- cubic BaFeO3 in Pm-3m: LAK volume 12.7 Å³ per atom [lab value: BaFeO3 (R3m): volume = 13.08 Å³/atom (293 K, diffraction)]